DFT results

Formula  Space group  Theory  Remark  Formation energy [eV per atom]  measured
HfN  P6_3/mmc  optB88-vdW  doubtful: it includes the strain energy of another functional's geometry  -1.93  HfN (cubic, Fm-3m): formation enthalpy -373.6 kJ/mol (298 K)
LiV8GaO16  P-1  PBE+U  -  -2.37  -
TiPtSSe3  P3m1  PET-OMAD-S (machine-learned potential)  doubtful: it includes the strain energy of another functional's geometry  -0.81  -
Ir2PtPdSi4  Pm  DFT-LDA  doubtful: it includes the strain energy of another functional's geometry  -0.76  -
BaCaPd4P4  I4/mmm  vdW-DF-C09  doubtful: it includes the strain energy of another functional's geometry  -0.84  -
VPt2Se6  C2/m  PBE+D3(BJ)  -  -0.41  -
BiSbO4  P2_1/c  GGA-PBEsol  -  -1.33  -
Sb2CO5  Imm2  SevenNet-0+D3(BJ) (machine-learned potential)  -  -1.24  -
In5Sc3N8  P-4  DFT-LDA  doubtful: it includes the strain energy of another functional's geometry  -1.01  -
Cu2In3  C2/m  PBEsol+D3(BJ)  doubtful: it includes the strain energy of another functional's geometry  0.17  -
PbHgS2  I4/mcm  r2SCAN+rVV10  -  -0.38  -
Zn4SSeTe2  P3m1  MACE-MPA-0 (machine-learned potential)  -  -0.58  -
Ga3NSb2  P3m1  DFT-LDA  -  0.06  -
SnGeSe4  Cmmm  r²SCAN  -  -0.06  -
Hf3Zr3N4  C2/m  GGA-PBE  -  -1.46  -
CuScF2Cl2  P4mm  PET-MAD-S 1.6 (machine-learned potential)  doubtful: it includes the strain energy of another functional's geometry  -2.44  -
In3GaAs4  Cm  GGA-PBEsol  -  -0.21  -
CdCuO2  P3m1  r²SCAN  -  -0.73  -
Sn4S4SeTe3  Pm  PET-MAD-S 1.6 (machine-learned potential)  doubtful: it includes the strain energy of another functional's geometry  -0.13  -
Sr2MgWO6  P4/mbm  revPBE  doubtful: it includes the strain energy of another functional's geometry  -2.60  -
NaLaZr2O6  Amm2  GGA-PBEsol  -  -3.21  -
TiAg  Pm-3m  SevenNet-l3i5 (machine-learned potential)  -  0.12  TiAg (P4/nmm): formation enthalpy -3.199 kJ/mol (powder, direct synthesis calorimetry)
HfZrO4  Pc  SCAN  doubtful: it includes the strain energy of another functional's geometry  -3.88  -
GeSiO4  Pmmm  MACE-MPA-0 (machine-learned potential)  -  -2.25  -
Ba3ZrOsO7  I4mm  SevenNet-0 (machine-learned potential)  -  -2.52  -
CdMnS2  C2/m  GGA-PBE  -  -0.48  -
Ti4Al2CN  P-3m1  SevenNet-l3i5 (machine-learned potential)  -  -0.99  -
NaPb  P4/mmm  RPBE  -  -0.12  NaPb (I41/acd): formation enthalpy -45.9 kJ/mol (298 K)
Ga5AlN4As2  P3m1  PET-MAD-S 1.6 (machine-learned potential)  -  -0.34  -
Cu2Mn5Si4O14  P-1  PBE+U  -  -2.41  -
YInN2  Cmmm  GGA-PBE  doubtful: it includes the strain energy of another functional's geometry  -0.69  -
LiPb2LaTi4O12  I4/mmm  DFT-LDA  -  -3.03  -